{"formula": "Al₄CdMgO₈", "sg": "#216", "xc": "mBEEF", "volume [Å³/atom]": 10.0}
{"formula": "LuCo2Ge2", "sg": "I4/mmm", "case": "+1.5% uniaxial strain along [001]", "xc": "DFT-r2SCAN", "volume [Å³/atom]": 15.1}
{"formula": "Ba₃SeTe₂", "sg": "#164", "xc": "DFT-r2SCAN", "volume [Å³/atom]": 41.4}
{"formula": "2H-SiGe", "case": "-2.4% (0001) biaxial strain", "xc": "MS1", "volume [Å³/atom]": 20.3}
{"formula": "Al₃PSb₂", "sg": "#156", "xc": "LAK", "volume [Å³/atom]": 27.2}
{"formula": "Al₃Ga₂P₅", "sg": "#160", "xc": "DFT (LDA)", "volume [Å³/atom]": 20.0}
{"formula": "La2NiCu3", "sg": "Pmm2", "xc": "r2SCAN+rVV10", "volume [Å³/atom]": 19.9}
{"formula": "MgZnO2", "sg": "P-3m1", "case": "+1% uniaxial strain along [0001]", "xc": "PET-OMat-S (machine-learned potential)", "volume [Å³/atom]": 10.0}
{"formula": "hcp potassium metal", "sg": "#194", "xc": "DFT-PBEsol", "volume [Å³/atom]": 70.9, "lab value": "K (Im-3m): volume 75.62 Å³/atom (diffraction)"}
{"formula": "SnGe7", "sg": "P-4m2", "xc": "DFT (LDA)", "volume [Å³/atom]": 23.2}
{"formula": "Zn₂Mg₂S₃Se", "sg": "#156", "xc": "DFT-PBEsol", "volume [Å³/atom]": 21.6}
{"formula": "Sn₂PtAuPd", "sg": "#156", "xc": "MS1", "volume [Å³/atom]": 19.1}